DFT results

[PBEsol] CaRu2Ga3 (space group Cmcm): volume = 17.8 Å³ per atom
[r2SCAN+rVV10] Cu2 Ga1 Te4 Zn1 (space group I4̄2m), In(Zn) defect, 1/4 substitution: substitution energy = -0.20 eV
[PBEsol] Co2 Y3 (space group P3̄m1): density of states within about 0.2 eV of the Fermi level = 0.656 states/eV per atom
[r2SCAN] TaMo (space group C2/m), (100) surface, 11.9 Å film: work function = 3.93 eV
[TASK] Ba2SrO3 (space group Fddd), N substituting for O (site 1 of 2), 1 in 12 (remark: doubtful: differences from other cells or methods may come from unequal k-meshes, smearings or other settings): largest spin moment on one atom = 0.629 μB
[r2SCAN+D3(BJ)] delta-Sb₂Te: lattice constant a = 4.308 Å, lattice constant c = 17.75 Å [lab value: a = 4.272, c = 17.633 Å]
[r2SCAN+D3(BJ)] BaIrSbO6 (space group P312), (11-20) surface, 8.0 Å film: largest spin moment on one atom = 0.484 μB
[HSE06] Al1 Ca1 Mg1 Pt2, (100)-oriented slab, roughly 10 Å in thickness, outermost Al sites occupied by Ga (remark: doubtful): density of states within about 0.2 eV of the Fermi level = 0.343 states/eV per atom
[r2SCAN] C1 Hf8 N5 (space group P1), P(N) defect (site 4 of 5), 1/10 substitution: density of states within about 0.4 eV of the Fermi level = 0.453 states/eV per atom
[HSE06] Ag2 Cd1 S4 Si1 (space group Pmn2₁), substitutional vanadium on the silver site, 1/8 substitution (remark: doubtful): calculated widest gap near the Fermi level = 0.723 eV [lab value: undoped Ag2 Cd1 S4 Si1 (Pmn21): band gap 2.56 eV (powder, diffuse reflectance)]
[HSE06] Al2 Au5 (space group P1̄), Zn(Al) defect, 1/8 substitution: density of states within about 0.4 eV of the Fermi level = 0.242 states/eV per atom
[BEEF-vdW] Al1 B1 Ir3 Y1 (space group P6₃/mmc): density of states within about 0.4 eV of the Fermi level = 0.477 states/eV per atom, shear modulus (Hill average) = 94.11 GPa, Young's modulus (Hill average) = 243.0 GPa, Poisson's ratio (Hill average) = 0.291, longitudinal speed of sound in a polycrystal = 5.063 km/s, transverse speed of sound in a polycrystal = 2.748 km/s
[r2SCAN+D3(BJ)] 6R-TaSe2 (space group R3m), Sb substituting for Se (site 2 of 4), 1 in 16: substitution energy = 2.29 eV
[HSE06] Fe2 Si1 (112̄0) surface (space group P3̄m1), thickness t = 7.8 Å: net moment = 1.70 μB per atom
[HSE06] Ba6In2O (space group P21/c), neutral Ba vacancy (site 2 of 3), 36-atom cell: density of states within about 0.4 eV of the Fermi level = 0.848 states/eV per atom
[r2SCAN+D3(BJ)] Ag1 C4 N3 (space group Ima2), B(N) defect (site 2 of 2), dopant: B, 5.56%: lattice constant a = 8.482 Å, lattice constant c = 5.585 Å, mean distance from the doped site to its nearest neighbour = 1.398 Å
[HSE06] Si8 Ta2 Ti1 V1 (space group C2), neutral v(Ta) defect, 36-atom cell, μi = μi(pure element) (remark: doubtful: it includes the strain energy of another functional's geometry): defect formation energy = 1.18 eV
[PBEsol] Li1 Pd1 Sc1 Sn1 (space group F4̄3m), neutral V(Sn) defect, 32-atom cell, μi = μi(pure element): defect formation energy = 4.01 eV
[r2SCAN+SOC] Al3 Ru1 Sc3 Sn2 (space group P6̄2m), Hf(Sc) defect, 1/9 substitution (remark: doubtful: it includes the strain energy of another functional's geometry): substitution energy = 0.64 eV
[HSE06] As1 In4 P2 Sb1 (space group P3m1) (remark: doubtful: it includes the strain energy of another functional's geometry): energy of formation = -0.26 eV per atom
[PBEsol] Co3 Ir5 (space group Cmmm), Al(Co) defect (next to 4 Co and 8 Ir), 1/12 substitution: density of states within about 0.4 eV of the Fermi level = 1.268 states/eV per atom, spin polarisation near the Fermi level = -0.77 %, net spin moment of the cell = 7.334 μB, largest spin moment on one atom = 1.398 μB
[PBEsol] BeZnTe2 (space group Cm): bulk modulus = 55 GPa
[BEEF-vdW] Al5 Co4 Ni3 Ta2 Ti2 (space group Cm): density of states within about 0.4 eV of the Fermi level = 0.779 states/eV per atom
[B3LYP] ramsdellite TiO2 (space group Pnma), W substituting for Ti, 1 in 8 (remark: doubtful: differences from other cells or methods may come from unequal k-meshes, smearings or other settings): largest spin moment on one atom = 0.814 μB
[HSE03] Al2 Ni1 (space group I4/mmm): calculated band gap = 0.00 eV
[LAK] Ge4 Ta1 Zr5 (space group P4/m), neutral V(Zr) defect (4-fold site), 30 atoms per supercell: density of states within about 0.4 eV of the Fermi level = 0.530 states/eV per atom
[HSE06] Cs4 Re6 Se13 (space group C2/c), W(Re) defect (site 2 of 3), 1/12 substitution: calculated widest gap near the Fermi level = 1.801 eV, calculated gap between filled and empty levels = 0.000 eV
[PBEsol] As2 Cu2 Li1 Na3 (space group Pm): bulk modulus = 35 GPa
[WC] L12 TiAl₃ (space group Pm3̄m), Ru(Ti) defect, dopant: Ru, 25%: density of states within about 0.4 eV of the Fermi level = 0.522 states/eV per atom
[r2SCAN] B3 W2 (010) surface (space group Imm2), thickness t = 12.3 Å: density of states within about 0.2 eV of the Fermi level = 0.360 states/eV per atom
[LDA] Br4 Cs3 In1 (space group I4/mmm): volume = 39.5 Å³ per atom
[PBEsol] O8 P1 V1 Y2 (space group I4̄m2), Sb(P) defect, 1/4 substitution: substitution energy = 5.17 eV